Calculated properties

211 MAX phase AlTa2C was studied in optB86b-vdW, where its volume per atom equals 14.3 A^3/atom.
tetragonal diiron boride was studied in DFT (PBE), where its volume per atom equals 9.0 A^3/atom. When Fe2B (I4/mcm) is measured, the volume is 9.24 Å³/atom (diffraction).
Within r²SCANh, tetragonal potassium periodate [I4_1/a] is found to have a calculated minimum vertical gap between the valence and conduction bands of 4.22 eV.
tetragonal vanadyl molybdate [P4/n] (structure optimized with r2SCAN+rVV10+U) was studied in HISS, where its calculated E_gap equals 4.35 eV. As measured, it has an optical gap of 0.9 eV (direct allowed plot, lower of two edges, photoacoustic spectroscopy).
Within revPBE+D3, zinc-blende BP [F-43m] is found to have an E_f of -0.49 eV/atom. When BP (F-43m) is measured, the formation enthalpy is -115 kJ/mol (give or take 0.024, from β-rhombohedral boron and white phosphorus, at 298 K, by fluorine combustion calorimetry).
Within vdW-DF3-opt2, tetragonal thallium lead telluride Tl4PbTe3 [I4/mcm] is found to have a unit-cell edge length a of 8.873 Å and a cell parameter along the c axis of 13.193 Å. Experimentally, it has a = 8.841, c = 13.056 Å (tetragonal, X-ray diffraction).
Within vdW-DF3-opt2, pyrite-type PtSb2 [Pa-3] is found to have a calculated E_gap of 0.00 eV. Measurements on it find a band gap of 0.11 eV (pyrite, little temperature dependence up to room temperature).
tetragonal neodymium vanadate [I4_1/amd] was studied in r²SCANh, where its highest Γ-point phonon frequency including LO-TO splitting equals 974 cm^-1.
monoclinic dimolybdenum trisulfide [P2_1/m] was studied in HSEsol, where its volume per atom equals 15.8 A^3/atom. In the lab, it shows a volume of 16.48 Å³/atom (diffraction).
Within HSE06+D3, khatyrkite (copper dialuminide) is found to have a compression modulus of 116 GPa. When it is measured, the bulk modulus is 117 GPa (powder, equation of state fit).
Within HSE06 hybrid DFT, monoclinic InSb2S4Cl [C2/m] is found to have a calculated E_gap of 2.29 eV. In the lab, it shows a band gap of 1.8 eV (UV-vis diffuse reflectance).
KDP-type ADA was studied in HSE06 hybrid DFT, where its volume per atom equals 9.7 A^3/atom. As measured, it has a volume of 9.53 Å³/atom (diffraction).